crystal & space group & system & theory & remark & work function Φ [eV] & expt. \\
\hline
CeAl3 & Pm-3m & (111) surface, 9.9 Å film & r2SCAN & - & 3.41 & - \\
copper(110) slab & - & 14.2-Å-thick slab & PBE & - & 4.35 & work function 4.48 eV (single crystal, (110) face, photoelectric yield) \\
dicalcium nitride & - & (11-20)-cut slab, ~9 Å thick, outermost Ca replaced by Mg & PBE & - & 3.23 & - \\
calcium diantimonide & - & (010)-cut slab, ~9 Å thick, outermost Ca replaced by Cd & PBE & - & 4.22 & - \\
L12 Fe3Pt & Pm-3m & (111) surface, 4.3 Å film & PBE & - & 4.76 & - \\
PtCu intermetallic & - & (11-20)-cut slab, t$_{film}$ ≈ 10 Å, surface ∥ parent {110}_cubic, outermost Cu → Ni & r2SCAN & - & 4.78 & - \\
NiAs-type vanadium phosphide(11-20) slab & P6$_3$/mmc, #194 & 12.4-Å-thick slab & r2SCAN & - & 4.61 & - \\
ordered RuGe$_{0.5}$Si$_{0.5}$(100) slab & P2$_1$, #4 & 14.4-Å-thick slab & LDA & - & 4.77 & - \\
MnP-type platinum monogermanide(100) slab & Pnma, #62 & 11.6-Å-thick slab & PBEsol & - & 4.85 & - \\
FeB-type titanium monosilicide(001) slab & Pnma, #62 & 10.0-Å-thick slab & LDA & - & 4.21 & - \\
ordered Hf$_{0.4}$Zr$_{0.6}$S$_2$ & - & Cl dopant on a S site (site 2 of 5) in a sheet, 1/20 substitution & revPBE & - & 4.96 & - \\
titanium disulfide & P-3m1, #164 & 2D sheet, 2 layers thick & PBE+D3(BJ) & - & 5.80 & - \\
3R-niobium disulfide & - & 2D sheet, layer number N = 1 & LDA & - & 6.30 & - \\
RuNi & R-3m & (11-20) surface, 7.9 Å film & PBE & - & 4.53 & - \\
Fe2CoNi & I-4m2 & (100) surface, 5.2 Å film & PBEsol & - & 4.66 & - \\
NbReSi & P-62m & (10-10) surface, 5.9 Å film & RPBE & - & 4.02 & - \\
NbMoS$_4$ (niobium molybdenum sulfide) & Cm, #8 & 2D sheet, 2 layers thick & r2SCAN & - & 6.23 & - \\
tungsten & - & (111)-cut slab, around 7 Å in thickness & PBEsol & - & 4.35 & - \\
ordered InSe$_{0.5}$S$_{0.5}$ & - & Cl dopant on a Se site in a sheet, 1/9 substitution & PBE & doubtful & 3.98 & - \\
W4TeSe7 & - & sheet & LDA & doubtful & 5.13 & - \\
L10 AuAg(110) slab & P4/mmm, #123 & 4.1-Å-thick slab & PBE & - & 4.84 & - \\
V$_2$NbTa$_2$C$_5$ (vanadium niobium tantalum carbide) & Immm, #71 & (001) surface plane, 23.0-Å-thick slab & PBEsol & - & 4.22 & - \\
nickel hydride & - & (001)-cut slab, ~11 Å thick, outermost Ni replaced by Co & WC & - & 4.93 & - \\
vanadium dioxide & - & (100)-cut slab, around 9 Å in thickness & PBE & - & 5.84 & - \\